{"compound": "delta-WN", "space_group": "P-6m2", "method": "r2SCAN", "remark": "without LO-TO splitting", "ω_max(Γ) [cm^-1]": 484}
{"compound": "BCT-ZnO", "method": "r2SCAN", "remark": "without LO-TO splitting", "ω_max(Γ) [cm^-1]": 590, "observed": "ZnO (P63mc): highest zone-centre phonon 551.7 cm⁻¹ (single crystal, 10 K, inelastic neutron scattering)"}
{"compound": "TiSn4S10", "space_group": "P-3m1", "method": "MACE-MPA-0+D3(BJ) (machine-learned potential)", "remark": "without LO-TO splitting", "ω_max(Γ) [cm^-1]": 362}
{"compound": "LiScS2", "space_group": "R-3m", "method": "PBE+D3(BJ)-ATM", "remark": "without LO-TO splitting", "ω_max(Γ) [cm^-1]": 370}
{"compound": "HfZrGe2O8", "space_group": "Cm", "method": "r2SCAN", "remark": "without LO-TO splitting", "ω_max(Γ) [cm^-1]": 893}
{"compound": "Na2TaVO6", "space_group": "Fm-3m", "system": "pressurized to 12 GPa", "method": "PET-MAD-S 1.6+D3(BJ) (machine-learned potential)", "remark": "without LO-TO splitting", "ω_max(Γ) [cm^-1]": 1034}
{"compound": "ferroelectric LiNbO3", "space_group": "R3c", "system": "at 3 GPa", "method": "PBE", "remark": "without LO-TO splitting", "ω_max(Γ) [cm^-1]": 865, "observed": "LiNbO3 (R-3) at ambient pressure: highest zone-centre phonon 738 cm⁻¹ (powder, Raman scattering)"}
{"compound": "HgAs2O6", "space_group": "P-31m", "method": "PBEsol", "remark": "without LO-TO splitting", "ω_max(Γ) [cm^-1]": 704}
{"compound": "zinc-blende Si0.5Ge0.5", "space_group": "F-43m", "system": "(110) biaxial strain, ε∥ = +3.6%, ε⊥ = 0", "method": "PBEsol", "remark": "without LO-TO splitting", "ω_max(Γ) [cm^-1]": 386, "observed": "Si0.5Ge0.5 (diamond-type random alloy, Fd-3m): highest zone-centre phonon 490 cm⁻¹ (film, 300 K, Raman scattering)"}
{"compound": "Rb2S3", "space_group": "Cmc21", "system": "using the Cs2S3 cell parameters", "method": "PET-MAD-S 1.6 (machine-learned potential)", "remark": "without LO-TO splitting", "ω_max(Γ) [cm^-1]": 452}
{"compound": "AgAl3", "space_group": "P4/mmm", "method": "PBEsol", "remark": "without LO-TO splitting", "ω_max(Γ) [cm^-1]": 291}
{"compound": "cubic YSn3", "system": "-3.6% axial strain along [111] at fixed cross-section", "method": "r2SCAN", "remark": "without LO-TO splitting", "ω_max(Γ) [cm^-1]": 168}
{"compound": "MgSiO3", "space_group": "Imm2", "method": "SevenNet-0 (machine-learned potential)", "remark": "without LO-TO splitting", "ω_max(Γ) [cm^-1]": 864, "observed": "MgSiO3 (R-3): highest zone-centre phonon 802 cm⁻¹ (powder, 293 K, Raman spectroscopy)"}
{"compound": "NaLaO2", "space_group": "R-3m", "method": "PBE", "remark": "doubtful; without LO-TO splitting", "ω_max(Γ) [cm^-1]": 413}
{"compound": "Zn8S5Se3", "space_group": "P3m1", "method": "Stillinger-Weber (force field)", "remark": "without LO-TO splitting", "ω_max(Γ) [cm^-1]": 463}
{"compound": "zinc-blende HgSe", "system": "+2.4% isotropic strain within the (111) plane", "method": "MACE-MPA-0 (machine-learned potential)", "remark": "without LO-TO splitting", "ω_max(Γ) [cm^-1]": 104, "observed": "unstrained HgSe (F-43m): highest zone-centre phonon 133 cm⁻¹ (90 K, Raman scattering)"}